Calculated properties

Task: estimate the DFT (LDA) result for Ti₂AuAs₃ (P4̄m2).
Answer: cell volume per atom 16.6 Å^3/atom

Q: What does DFT (PBEsol) give for tetragonal barium molybdate (under uniaxial strain of +1.6% in the [100] direction)?
A: The cell volume per atom is 16.4 Å^3/atom.
Measurements on unstrained BaMoO4 (I41/a) find a volume of 16.67 Å³/atom (298 K, diffraction).

Task: estimate the DFT (r2SCAN) result for Ti₃Pb₂O₈ (C2/m) (+1% equibiaxial strain in (010)).
Answer: cell volume per atom 14.1 Å^3/atom

Q: What does PBEsol+U give for TbSCl (P4/nmm)?
A: The cell volume per atom is 20.5 Å^3/atom.

Task: estimate the DFT (PBEsol) result for ordered Al₀.₅Sc₀.₅N (C2/m) (-3% equibiaxial strain in (100)).
Answer: cell volume per atom 9.4 Å^3/atom

Q: What does PET-OMAD-S+D3(BJ) (machine-learned potential) give for AlSiCN (P3m1)?
A: The cell volume per atom is 10.2 Å^3/atom.

Task: estimate the DFT (PBEsol) result for MgHg3Te4 (I-42m).
Answer: cell volume per atom 34.3 Å^3/atom

Task: estimate the DFT (r2SCAN) result for SnCuHf₂ (P4/mmm).
Answer: cell volume per atom 19.0 Å^3/atom